Computed values

hybrid DFT (HSE06) gives NbCd2LuO6 (space group #14) a net moment of 0.00 μB/atom.
DFT (PBE) gives NiRe (space group #51) an energy of formation of -0.03 eV/atom.
r2SCAN+U predicts that V2Li3O5 (space group #2) has a volume of 8.6 Å³/atom.
an optimally tuned hybrid (PBE-based) predicts that cesium hexafluoroarsenate (CsAsF6) (space group #148) has a tuned share of exact exchange at short range of 42.3 % and a spread of the Wannier function that it's tuned on of 0.80 Å².
When TaCuS3 (Pnma) is measured, the volume is 19.80 Å³/atom (diffraction). DFT (r2SCAN) predicts that TaCuS3 (space group #62) has a volume of 21.3 Å³/atom.
hybrid DFT (HSE06) predicts that SrP (space group P-62m) has a computed least direct gap of 1.84 eV.
PBEsol+DMFT at 600 K with a fixed double counting, paramagnetic gives Al2NiFe (space group #225) (double counting: fixed, kelvin: 600) a paramagnet's gap by DMFT of 0.0 eV, a mass enhancement by DMFT of 1.8, an electronic heat capacity coefficient γ by DMFT, per formula unit of 10.6 mJ/(mol K²), a paramagnet's largest lasting local moment along one axis by DMFT of 0.5 μB and a largest instantaneous local moment along one axis by DMFT of 1.68 μB.
DFT (r2SCAN) gives ZnCdTe2 (space group #122) a shear modulus of 19 GPa and a Young's modulus of 50 GPa.